First-principles data

We ran PBE on NbRu (P4/mmm) (at 20 GPa) and found that its computed band gap is 0.00 eV.

When a 2D form of PtPdSe$_2$S$_2$ (uniaxial strain of +1% parallel to the shortest primitive vector) is calculated with PBE, the energy relative to the unstrained cell is 0.709 meV/atom and the uniaxial stress, positive in tension is 0.525 N/m.

We ran PBEsol on ordered Sn$_{0.375}$Si$_{0.625}$ (Cm, monoclinic) and found that its volume is 24.9 Å³/atom.

We ran PBE on ordered GaAs$_{0.2}$Sb$_{0.8}$ (Imm2, orthorhombic) and found that its lattice constant a is 4.346 Å, its lattice constant b is 21.66 Å, its lattice constant c is 6.100 Å, its density is 5.268 g/cm³ and its mean distance to the nearest neighbour is 2.614 Å.

When Cd$_2$MgSe$_3$ (P3m1, trigonal) (uniaxial [1-100] strain of +4.5%) is calculated with PBEsol, the mean transverse strain is -1.592 %.

When ordered Mg$_{0.5}$Zn$_{0.5}$O (P3m1, trigonal) (uniaxial [0001] strain of -1.6%) is calculated with PET-OMat-S (machine-learned potential), the volume is 12.2 Å³/atom.

When ordered Hf$_{0.5}$Ti$_{0.5}$Ge (Pmmn, orthorhombic) is calculated with revPBE, the density of states within about 0.4 eV of the Fermi level is 0.500 states/eV per atom.

When Hf$_3$Zn (Pmm2, orthorhombic) is calculated with PBEsol, the formation energy is 0.02 eV/atom.

We ran PW91 on ZrPd3Si3Ge (Pm) (remark: doubtful: it includes the strain energy of another functional's geometry) and found that its formation energy is -0.41 eV/atom.

We ran PBE on ordered Hf$_{0.5}$Ti$_{0.5}$O (P321, trigonal) and found that its density of states within about 0.4 eV of the Fermi level is 0.133 states/eV per atom.

When ordered W$_{0.75}$Mo$_{0.25}$SeTe (Pmm2, orthorhombic) (uniaxial [001] strain of +1%) is calculated with PET-MAD-S 1.6+D3(BJ) (machine-learned potential), the volume is 23.5 Å³/atom.

We ran LDA on Co$_3$Ni$_4$Si$_4$ (P3m1, trigonal) and found that its density of states within about 0.4 eV of the Fermi level is 0.709 states/eV per atom.

We ran HSE06@PBE on ordered Ga$_{0.5}$Al$_{0.5}$N (Pm, monoclinic) (biaxial ε$_∥$ = -1.5%, (100) plane) and found that its computed band gap is 3.16 eV.

When vacancy-ordered double perovskite Cs$_2$TeCl$_6$ (biaxial ε$_∥$ = +1%, (001) plane) is calculated with HSE06@PBE, the computed band gap is 3.43 eV. Measurements on unstrained Cs2TeCl6 (Fm-3m) find an optical gap of 3.15 eV (powder, 300 K, UV-vis absorption).

When FeB (Pnma, orthorhombic) (ferromagnetic order) is calculated with PBEsol, the lattice constant a is 5.315 Å, the lattice constant b is 2.941 Å, the lattice constant c is 3.958 Å, the density is 7.157 g/cm³ and the mean distance to the nearest neighbour is 1.955 Å. In experiments on FeB (Pnma), a = 5.501, b = 2.948, c = 4.06 Å (powder X-ray diffraction, on the paper's own axes) and the density is 6.71 g/cm³ (X-ray density).

When HfCo$_3$P$_2$ (P6/mmm, hexagonal) is calculated with PBE, the density is 9.370 g/cm³, the mean distance to the nearest neighbour is 2.348 Å, the lattice constant a is 4.979 Å, the lattice constant c is 3.444 Å and the mean distance from the P site to its 6 nearest neighbours is 2.243 Å.

When ordered PbTi$_{0.5}$Zr$_{0.5}$O$_3$ (Pmm2, orthorhombic) is calculated with PBE, the computed smallest direct gap is 2.270 eV.

When ordered In$_{0.5}$Ga$_{0.5}$S$_{0.25}$Se$_{0.75}$ (P3m1, trigonal) (under uniaxial strain of -3% in the [11-20] direction, other dimensions fixed) is calculated with PBEsol, the computed smallest direct gap is 0.554 eV.

We ran LAK on ilmenite CdSnO$_3$ (remark: doubtful: it includes the strain energy of another functional's geometry) and found that its energy relative to the C2/m structure is -106.6 meV/atom.

When Lu$_2$Si$_2$O$_7$ (P2$_1$/m, monoclinic) is calculated with PBEsol, the computed band gap is 4.89 eV. As measured, Lu2Si2O7 (C2/m) has an optical gap of 7.15 eV (10 K, exciton peak in synchrotron VUV luminescence excitation).

We ran PBE+D3(BJ) on ordered In$_{0.25}$Ga$_{0.75}$Te (P3m1, trigonal) (remark: without LO-TO splitting) and found that its highest zone-center phonon is 277 cm-1.

When hexagonal CaH$_2$ is calculated with PBE (remark: doubtful: it includes the strain energy of another functional's geometry), the energy relative to the Pnma structure is 54.56 meV/atom.

When SrCu$_2$Al$_2$O$_6$ (I4/mcm, tetragonal) is calculated with PBEsol0, the computed band gap is 1.27 eV.

We ran PBE on ordered Ga$_{0.375}$Al$_{0.625}$As (P3m1, trigonal) (biaxial ε$_∥$ = +2.4%, (11-20) plane) and found that its hole mass (harmonic mean over directions) is 0.120 m_e, its energy relative to the unstrained cell is 11.55 meV/atom and its mean in-plane stress, positive in tension is 3.189 GPa.

We ran LDA on Al2SeS (R3m) and found that its volume is 22.3 Å³/atom.

When NiAs-type RhTe (constrained to the RhBi lattice) is calculated with r²SCAN, the density of states within about 0.2 eV of the Fermi level is 0.655 states/eV per atom and the mean Fermi velocity is 5.109 10⁵ m/s.

When ordered In$_{0.75}$Ga$_{0.25}$N (Pm, monoclinic) (biaxial ε$_∥$ = -1.5%, (001) plane) is calculated with PBE, the energy relative to the unstrained cell is 5.096 meV/atom and the mean in-plane stress, positive in tension is -3.551 GPa.

We ran PBEsol0 on GaB$_2$AsSb$_2$ (Imm2, orthorhombic) and found that its computed smallest direct gap is 2.585 eV.

We ran PBEsol on ZnB₄Ge (Pmmm) (using the ZnB₄Sn cell parameters) and found that its density of states within about 0.2 eV of the Fermi level is 0.246 states/eV per atom.

When Ca$_3$Ag$_3$As$_2$P (P-62c, hexagonal) is calculated with PET-OMat-S+D3(BJ) (machine-learned potential), the formation energy is -0.81 eV/atom.

When AlN (uniaxial [0001] strain of +1.6%) is calculated with HSE06, the computed band gap is 5.35 eV. Experimentally, unstrained AlN (wurtzite, P63mc) has a band gap of 6.2 eV (298 K).

When NbSTe (P-6m2) is calculated with PBE+D3(BJ), the volume is 21.5 Å³/atom.